PBEsol predicts that HfZr$_{2}$O$_{6}$ in P$\bar{3}$m1 has a calculated band gap of 3.4 eV.

GFN1-xTB (tight binding) predicts that 2H-WSe2 in P63/mmc (-1.2% biaxial strain in the (0001) plane) has a calculated band gap of 1.3 eV. In experiments on unstrained WSe2 (P63/mmc), the band gap is 1.25 eV (an indirect gap, at an unstated temperature).